DFT results

GeSiTa$_{2}$V$_{2}$ (P4mm, #99) by LDA (remark: doubtful: it includes the strain energy of another functional's geometry) → enthalpy of formation -0.50 eV atom⁻¹
Ag$_{2}$FeHfZn$_{2}$ (Imm2, #44), 1 + 1 superlattice by AM05 (remark: doubtful: it includes the strain energy of another functional's geometry) → enthalpy of formation 0.09 eV atom⁻¹
C$_{2}$CrMoTaV (Pm, #6), 1 + 1 superlattice by GGA-PBEsol → enthalpy of formation -0.36 eV atom⁻¹
Mo2AsP (Pmm2), 4 + 4 superlattice by MACE-MPA-0 (machine-learned potential) → enthalpy of formation -0.42 eV atom⁻¹
Ga$_{2}$LaPd$_{2}$Sc (P$\bar{3}$m1, #164) by r²SCAN → enthalpy of formation -0.91 eV atom⁻¹
Ag$_{2}$AuSn (P3m1, #156) by PET-OMAD-S (machine-learned potential) → enthalpy of formation 0.07 eV atom⁻¹
MnNiSSe (Pmm2, #25), 3 + 3 superlattice by r²SCAN+rVV10 → enthalpy of formation -0.38 eV atom⁻¹
Al$_{3}$Hf$_{2}$ (Fdd2, #43) by AM05 (remark: doubtful: it includes the strain energy of another functional's geometry) → enthalpy of formation -0.44 eV atom⁻¹
ZnCd5Se2Te4 (P3m1) by r²SCAN → enthalpy of formation -0.61 eV atom⁻¹
Fe$_{4}$GaIn (P$\bar{3}$m1, #164), 1 + 1 superlattice by HSE06 (remark: doubtful: it includes the strain energy of another functional's geometry) → enthalpy of formation 0.06 eV atom⁻¹
Pd$_{3}$Sn (Pmmn, #59) by optB88-vdW (remark: doubtful: it includes the strain energy of another functional's geometry) → enthalpy of formation -0.43 eV atom⁻¹
CdHgZn4Se2Te4 (C222), 2 + 2 superlattice by GGA-PBEsol → enthalpy of formation -0.29 eV atom⁻¹
AsIrLa (I4$_{1}$md, #109) by vdW-DF-cx (remark: doubtful: it includes the strain energy of another functional's geometry) → enthalpy of formation -0.95 eV atom⁻¹
Hf6CN (P312) by GGA-PBEsol → enthalpy of formation -0.76 eV atom⁻¹
MgHgCd2Se4 (I-4), 1 + 1 superlattice by HSE06 → enthalpy of formation -0.80 eV atom⁻¹
Cr2Mn3In (P4/mmm) by MACE-MPA-0 (machine-learned potential) → enthalpy of formation 0.09 eV atom⁻¹
sodium tantalate (NaTaO$_{3}$) (R3c, #161) by r²SCAN → enthalpy of formation -2.89 eV atom⁻¹ [measured: NaTaO3 (orthorhombic perovskite, Pnma): formation enthalpy = -1378 kJ/mol (powder, 298 K, oxide melt solution calorimetry with thermochemical cycle)]
BaMgNSrZn (Pmmm, #47), 3 + 3 superlattice by r²SCAN → enthalpy of formation -0.34 eV atom⁻¹
C$_{2}$NbV (Pmmn, #59), 2 + 2 superlattice by SevenNet-l3i5 (machine-learned potential) → enthalpy of formation -0.44 eV atom⁻¹
CoRhZr$_{4}$ (P4/nmm, #129), 2 + 2 superlattice by SOGGA (remark: doubtful: it includes the strain energy of another functional's geometry) → enthalpy of formation -0.34 eV atom⁻¹
B$_{3}$Mo$_{2}$ (Cmcm, #63) by GGA-PBEsol → enthalpy of formation -0.45 eV atom⁻¹
HfZrCuAgSn4 (Pm), 2 + 2 superlattice by PET-OMat-S (machine-learned potential) → enthalpy of formation -0.24 eV atom⁻¹
B$_{2}$CrV (C2/m, #12), 2 + 2 superlattice by BEEF-vdW (remark: doubtful: it includes the strain energy of another functional's geometry) → enthalpy of formation -0.68 eV atom⁻¹
CsCu$_{2}$RbSSe (Amm2, #38), 1 + 1 superlattice by PET-MAD-S 1.6 (machine-learned potential) → enthalpy of formation -0.87 eV atom⁻¹